Simulation summary

When BaPr2ZnS5 [I4/mcm] is calculated with DFT (r2SCAN), the volume is 24 Å³/atom. In experiments on it, the volume is 23.47 Å³/atom (diffraction).

We ran optB86b-vdW on AsSe2 [C2] and found that its volume is 25 Å³/atom.

We ran vdW-DF3-opt2 on tetradymite Bi2STe2 and found that its volume is 32 Å³/atom. Experimentally, it has a volume of 32.48 Å³/atom (diffraction).

We ran DFT (r2SCAN) on Cu2PtZn [P4/mmm, No. 123] and found that its volume is 13 Å³/atom.

We ran DFT (r2SCAN) on AgAuPd2 [R3m, No. 160] and found that its volume is 16 Å³/atom.

We ran DFT (r2SCAN) on LaZrPt [P4/nmm] and found that its volume is 26 Å³/atom.

When Ru7Ta [P-6m2, No. 187] is calculated with DFT (r2SCAN), the volume is 14 Å³/atom.

When Heusler Co2GaNb is calculated with r²SCAN+rVV10, the volume is 13 Å³/atom. Experimentally, it has a volume of 13.17 Å³/atom (diffraction).

We ran DFT (r2SCAN) on ZrNiSi [Pnma] and found that its volume is 15 Å³/atom.

We ran DFT (r2SCAN) on BaSi [Cmcm] and found that its volume is 32 Å³/atom. Measurements on BaSi (Cmcm) find a volume of 30.97 Å³/atom (diffraction).

We ran DFT (r2SCAN) on dolomite-type B2O6SnSr and found that its volume is 12 Å³/atom. In experiments on it, the volume is 11.82 Å³/atom (diffraction).

When Ba2Rh2Sn [C2/c, No. 15] is calculated with DFT (r2SCAN), the volume is 27 Å³/atom.